First-principles data

PBEsol predicts that Mo6C5 (C2/m) has a volume of 11.0 Å³ per atom.

PBEsol gives U2Co3Al (P6_3/mmc) a volume of 14.0 Å³ per atom.

r2SCAN predicts that HfZrNi8As4 (Cmmm) (+1% biaxial strain in the (100) plane) has a volume of 13.2 Å³ per atom.

vdW-DF-cx predicts that La3RuPb (Pm-3m) has a volume of 31.9 Å³ per atom.

PBEsol gives SrPdBi2O6 (R3) a volume of 14.8 Å³ per atom.

MACE-MPA-0 (machine-learned potential) predicts that CoAu2Cu3Sn6 (P3m1) has a volume of 20.3 Å³ per atom.

PBEsol gives ordered Ga0.75Al0.25P0.5Sb0.25As0.25 (P1) (at p = 4 GPa) a volume of 21.6 Å³ per atom.

SevenNet-l3i5 (machine-learned potential) gives CsBH2F2 (P-4m2) (Pmm2 ordering, 0% unlike pairs) a volume of 18.8 Å³ per atom.

PET-OMat-S (machine-learned potential) predicts that Ni3C2 (P4/mbm) (at 6 GPa) has a volume of 8.8 Å³ per atom.

SCAN+rVV10 predicts that ordered LaAs0.8Sb0.2 (I4/mmm) has a volume of 30.5 Å³ per atom.

PBEsol predicts that ordered IrPdSb0.5As0.5 (P4mm) has a volume of 16.6 Å³ per atom.

HSE06 gives LiAg3HfTe4 (P-43m) a volume of 30.8 Å³ per atom.

PBEsol gives YCuSi (P4/nmm) a volume of 17.9 Å³ per atom. As measured, YCuSi (P63/mmc) has a volume of 18.49 Å³/atom (diffraction).

PBEsol gives red lead (Pbam) (at p = 9 GPa) a volume of 14.7 Å³ per atom. In experiments on Pb3O4 (P42/mbc) at ambient pressure, the volume is 18.20 Å³/atom (293 K, diffraction).

PET-MAD-S 1.6+D3(BJ) (machine-learned potential) predicts that O3-lithium cobalt oxide has a volume of 7.9 Å³ per atom. Measurements on it find a volume of 8.06 Å³/atom (diffraction).

PET-OMat-S (machine-learned potential) gives KZn4Bi3 (P4/mmm) a volume of 29.4 Å³ per atom.

r2SCAN gives Ni12AlAgCu2 (P-1) ((010) biaxial strain, ε = +1.5%) a volume of 11.3 Å³ per atom.

PBEsol predicts that PbCoS2 (P4/nmm) (ISPIN = 1) has a volume of 18.5 Å³ per atom.

rVV10 gives ordered PtSe1.2Te0.8 (P-3m1) a volume of 23.5 Å³ per atom.

Stillinger-Weber (force field) gives Zn4S2SeTe (Ama2) a volume of 22.9 Å³ per atom.

WC gives BaTeF6 (C2) a volume of 16.0 Å³ per atom. In experiments on BaTeF6 (Fdd2), the volume is 16.11 Å³/atom (diffraction).

r2SCAN predicts that NaHgSe (C2/m) has a volume of 28.6 Å³ per atom.

SOGGA gives Pb7SnTe8 (Fm-3m) a volume of 32.6 Å³ per atom.

PBEsol predicts that Ni7GeSi6 (P4/mmm) has a volume of 11.4 Å³ per atom.